Computed values

Crystal; Space group; System; Theory; Remark; Highest optical phonon frequency at Γ [cm-1]; measured
LaRu3As2; P6/mmm; -; MACE-MPA-0 (machine-learned potential); without LO-TO splitting; 259; -
CsCl-type MnHg; Pm-3m; -; DFT (r2SCAN); "not the ground state; without LO-TO splitting"; 137; -
β-trimagnesium diarsenide; P-3m1; -; PET-OMAD-S (machine-learned potential); without LO-TO splitting; 283; -
SrCd; Pm-3m; -; PBEsol+D3(BJ); without LO-TO splitting; 118; -
Ga2AlP3; I-4m2; +1.5% biaxial strain in the (001) plane; MACE-MPA-0 (machine-learned potential); without LO-TO splitting; 417; -
silicon(IV) selenide (SiSe2); P3121; -; PET-OMat-S+D3(BJ) (machine-learned potential); without LO-TO splitting; 431; SiSe2 (bulk chain structure of edge-sharing tetrahedra, Ibam): highest zone-centre phonon = 515 cm⁻¹ (Raman)
Nb3Ir; Pm-3n; -; DFT (r2SCAN); without LO-TO splitting; 301; -
Bi1 Li6 P1; P-6m2; -; PET-OMAD-S (machine-learned potential); without LO-TO splitting; 477; -
ordered W0.5Mo0.5Te2; P-6m2; at 3 GPa; rev-vdW-DF2; without LO-TO splitting; 288; -
TiTaC2; Pmmn; +2.4% uniaxial strain along [100], other dimensions held; MACE-MPA-0 (machine-learned potential); without LO-TO splitting; 648; -
wurtzite gallium(III) nitride; P63mc; biaxially strained by +2.4% in the (10-10) plane; Tersoff (force field); without LO-TO splitting; 761; unstrained GaN (P63mc): highest zone-centre phonon = 692 cm⁻¹ (300 K, inelastic x-ray scattering)
Sb2 Se2 Te1; R-3m; -; PBE+D3(BJ); without LO-TO splitting; 192; -
Hf1 O8 Si2 Sn1; P3; -; SevenNet-0 (machine-learned potential); without LO-TO splitting; 1127; -
Cd2 S3 Zn1; Imm2; at 3 GPa; DFT (PBE); without LO-TO splitting; 321; -
Zn2SSe; P-4m2; +1.5% biaxial strain in the (100) plane; DFT (PBEsol); without LO-TO splitting; 278; -
Hf1 O4 Sn1; Cmmm; -1.5% [010] uniaxial strain; SCAN; without LO-TO splitting; 811; -
CsCl-type rubidium bromide; Pm-3m; +2.25% strain along [110], no Poisson relaxation; SevenNet-l3i5+D3(BJ) (machine-learned potential); without LO-TO splitting; 75; RbBr (Fm-3m): highest zone-centre phonon = 88 cm⁻¹ (film, far-infrared transmission)
ordered In0.5Ga0.5Te; I4/mcm; +2.4% [001] uniaxial strain; DFT (PBE); without LO-TO splitting; 230; -
B2 In1 N2 P1; P3m1; -; DFT (r2SCAN); without LO-TO splitting; 978; -
double perovskite Ba2ZnMoO6; -; -; DFT (PBEsol); without LO-TO splitting; 768; highest zone-centre phonon = 785 cm⁻¹ (powder, Raman)
B20 cobalt monosilicide; -; +2% [001] uniaxial strain; DFT (PBEsol); without LO-TO splitting; 445; unstrained CoSi (P213): highest zone-centre phonon = 420 cm⁻¹ (single crystal, infrared reflectivity)
Ba2 O6 Sn1 Zr1; P4/mmm; (001) biaxial strain, ε∥ = +1%, ε⊥ = 0; PET-OMat-S+D3(BJ) (machine-learned potential); without LO-TO splitting; 687; -
S1 Se1 Ti1; -; 2D form, at the lattice parameters of HfSSe; DFT-LDA; without LO-TO splitting; 311; -
magnesium germanium nitride (MgGeN2); R3m; biaxially strained by +1.5% in the (0001) plane; DFT (PBEsol); without LO-TO splitting; 805; -
Hf1 Pt1 Si1; F-43m; biaxially strained by -1% in the (110) plane; DFT (PBE); without LO-TO splitting; 263; -
Ni1 O6 Sc2 Sn1; P-6m2; -; CHGNet 0.3.0 (machine-learned potential); without LO-TO splitting; 658; -
In1 Li1 O4 Sn1; Pmc21; -; MACE-MPA-0 (machine-learned potential); without LO-TO splitting; 646; -
MnCoPtNi; Pmmm; -; SevenNet-l3i5 (machine-learned potential); without LO-TO splitting; 249; -
Cu2O; Pn-3m; +3% uniaxial strain along [111], other dimensions held; PBE+D3; without LO-TO splitting; 599; unstrained Cu2O (Pn-3m): highest zone-centre phonon = 79 meV (Γ4- (Γ15-) mode)
Rb4Br3Cl; Im-3m; on the lattice of Cs4Br3Cl; DFT (PBEsol); without LO-TO splitting; 77; -
Al4 S1 Se2 Te1; P3m1; (0001) biaxial strain, ε∥ = +1.5%, ε⊥ = 0; PBE+D3(BJ); without LO-TO splitting; 453; -
ordered In0.125Al0.875; P4/mmm; -; DFT (PBEsol); without LO-TO splitting; 297; -